Computed values

optB88-vdW predicts that YScAlN3 (P3m1) has a shear modulus (Hill average) of 108.0 GPa, a Young's modulus (Hill average) of 272.4 GPa, an elastic constant C11 of 347.0 GPa, an elastic constant C12 of 128.8 GPa and an elastic constant C13 of 86.22 GPa.
SevenNet-0 (machine-learned potential) predicts that rock-salt LaAs has a shear modulus (Hill average) of 26.45 GPa, a Young's modulus (Hill average) of 69.57 GPa, an elastic constant C11 of 128.0 GPa, an elastic constant C12 of 30.24 GPa, an elastic constant C44 of 17.09 GPa and a Poisson's ratio (Hill average) of 0.315.
As measured, SnTe (Fm-3m) has a shear modulus of 20.8 GPa (isotropic average of measured elastic constants), a Young's modulus of 51.2 GPa (ultrasonic pulse echo), a C11 of 109.3 GPa (cubic, 293 K), a C12 of 7.5 GPa (298 K), a C44 of 9.69 GPa (298 K) and a Poisson's ratio of 0.3 (ultrasonic pulse echo). r²SCAN predicts that rock-salt SnTe (Fm-3m) has a shear modulus (Hill average) of 26.93 GPa, a Young's modulus (Hill average) of 67.08 GPa, an elastic constant C11 of 123.3 GPa, an elastic constant C12 of 4.23 GPa, an elastic constant C44 of 14.80 GPa and a Poisson's ratio (Hill average) of 0.245.
PBE gives ordered Mg0.5Cd0.5S (R3m) a shear modulus (Hill average) of 18.41 GPa, a Young's modulus (Hill average) of 49.65 GPa, an elastic constant C11 of 85.30 GPa, an elastic constant C12 of 42.33 GPa and an elastic constant C13 of 36.25 GPa.
GFN1-xTB (tight binding) predicts that PbGeSi14 (P-42m) has a shear modulus (Hill average) of 37.25 GPa, a Young's modulus (Hill average) of 96.18 GPa, an elastic constant C11 of 113.4 GPa, an elastic constant C12 of 58.77 GPa, an elastic constant C13 of 57.59 GPa and an elastic constant C33 of 116.0 GPa.
LDA predicts that Cs2TaNbO6 (P4/mmm) has a shear modulus (Hill average) of 129.9 GPa, a Young's modulus (Hill average) of 320.9 GPa, an elastic constant C11 of 400.3 GPa, an elastic constant C12 of 102.7 GPa and an elastic constant C13 of 102.6 GPa.
PET-OMat-S+D3(BJ) (machine-learned potential) gives ScSb3Se2Te4 (R3m) a shear modulus (Hill average) of 19.70 GPa, a Young's modulus (Hill average) of 49.63 GPa and a Poisson's ratio (Hill average) of 0.259.
PET-OMAD-S (machine-learned potential) predicts that Ca4Bi2O (I4/mmm) has a shear modulus (Hill average) of 30.34 GPa, a Young's modulus (Hill average) of 74.80 GPa, an elastic constant C11 of 91.18 GPa, an elastic constant C12 of 31.35 GPa, an elastic constant C13 of 22.71 GPa and an elastic constant C33 of 84.78 GPa.